{"formula": "LiNbO3-type MnTiO3", "case": "pressure: 8 GPa", "experiment": "MnTiO3 (R3c) at ambient pressure: ordered moment 3.9 μB (for Mn, 2 K, neutron diffraction)", "xc": "TPSS", "largest spin moment on one atom [μB]": 3.942}
{"formula": "Sr3MnO5", "sg": "I4/mcm", "xc": "PBE+U", "largest spin moment on one atom [μB]": 2.870}
{"formula": "CP2", "sg": "Pa-3", "xc": "PBE+D3(BJ)", "volume [Å³ per atom]": 11.6}
{"formula": "W4Se7Te", "sg": "Pm", "case": "+1.6% biaxial strain parallel to (001)", "xc": "PET-OMat-S+D3(BJ) (machine-learned potential)", "volume [Å³ per atom]": 21.1}
{"formula": "ScLuAl2O6", "sg": "P-3m1", "xc": "MACE-MPA-0 (machine-learned potential)", "formation energy [eV per atom]": -3.44}
{"formula": "Sr2HfTiO6", "sg": "I4/m", "xc": "LDA", "density [g/cm³]": 6.744, "mean distance to the nearest neighbour [Å]": 2.074, "lattice constant a [Å]": 5.540, "lattice constant c [Å]": 7.985, "mean distance from the Ti site to its 6 nearest neighbours [Å]": 1.941}
{"formula": "hexagonal diamond Si", "sg": "P6_3/mmc", "experiment": "highest zone-centre phonon 516 cm⁻¹ (4-layer polytype, powder, Raman at room temperature)", "xc": "LDA", "remark": "without LO-TO splitting", "highest zone-center phonon [cm⁻¹]": 515}
{"formula": "Zn3SeTe2", "sg": "P3m1", "case": "+2% biaxial (0001) strain at constant perpendicular cell length", "xc": "r2SCAN", "electron effective mass [electron masses]": 0.13}
{"formula": "Li3N", "sg": "P6/mmm", "experiment": "band gap 2.2 eV (300 K)", "xc": "GW (G0W0@PBE)", "calculated band gap [eV]": 1.75}
{"formula": "CdGa2SnO6", "sg": "P-3m1", "case": "on the lattice of CdAl2SnO6", "xc": "r2SCAN+rVV10", "remark": "doubtful: the gap is so narrow that the bands may be crossed or inverted", "calculated band gap [eV]": 0.04}
{"formula": "fluorite-type Al2Cu", "sg": "Fm-3m", "xc": "PBEsol", "remark": "without LO-TO splitting", "highest zone-center phonon [cm⁻¹]": 288}
{"formula": "zinc-blende AlP", "sg": "F-43m", "case": "in the unit cell of GaP", "experiment": "unstrained AlP (F-43m): band gap 2.45 eV (300 K, indirect)", "xc": "HSE06@PBE", "calculated band gap [eV]": 2.35}
{"formula": "cubic Laves phase NaPt2", "xc": "PET-OMAD-S (machine-learned potential)", "lowest optical phonon at the zone centre (negative if imaginary) [cm⁻¹]": 73.01}
{"formula": "BeZnO2", "sg": "P3m1", "case": "+1.5% biaxial (0001) strain at constant perpendicular cell length", "xc": "GW (G0W0@PBE)", "calculated band gap [eV]": 4.03}
{"formula": "calcite-type FeBO3", "case": "-0.8% uniaxial deformation along [0001]", "experiment": "unstrained FeBO3 (R-3c): volume 8.95 Å³/atom (diffraction)", "xc": "r2SCAN", "remark": "not the ground state", "volume [Å³ per atom]": 9.0}
{"formula": "Pt2Si", "sg": "I4/mmm", "case": "+1% uniaxial deformation along [001]", "xc": "PBE", "remark": "without LO-TO splitting", "highest zone-center phonon [cm⁻¹]": 319}
{"formula": "Ga2SeS", "case": "2D form, biaxial strain ε_∥ = -0.5%", "xc": "PBE", "remark": "doubtful", "electron affinity [eV]": 4.02}
{"formula": "MgCd3Se2Te2", "sg": "P3m1", "xc": "PBE+D3", "electron effective mass [electron masses]": 0.09}
{"formula": "GeSnSe4", "case": "2D form, biaxial strain ε_∥ = +3.2%", "xc": "PBE0@PBE", "electron affinity [eV]": 5.34}
{"formula": "BaZrSi2", "sg": "Amm2", "xc": "PBEsol", "volume [Å³ per atom]": 24.9}
{"formula": "In4Al2Sb2PN3", "sg": "Pm", "xc": "MACE-MPA-0 (machine-learned potential)", "lowest optical phonon at the zone centre (negative if imaginary) [cm⁻¹]": 15.51}
{"formula": "Pb2SnTiO6", "sg": "P4mm", "xc": "B3LYP", "calculated band gap [eV]": 3.62}
{"formula": "CdHgTe2", "sg": "R3m", "xc": "Stillinger-Weber (force field)", "volume [Å³ per atom]": 33.8}
{"formula": "TiO2", "sg": "Fd-3m", "case": "+3% biaxial (001) strain at constant perpendicular cell length", "experiment": "unstrained TiO2 (phase not stated): static permittivity 100 (typical value)", "xc": "PBE", "static dielectric constant": 9.5}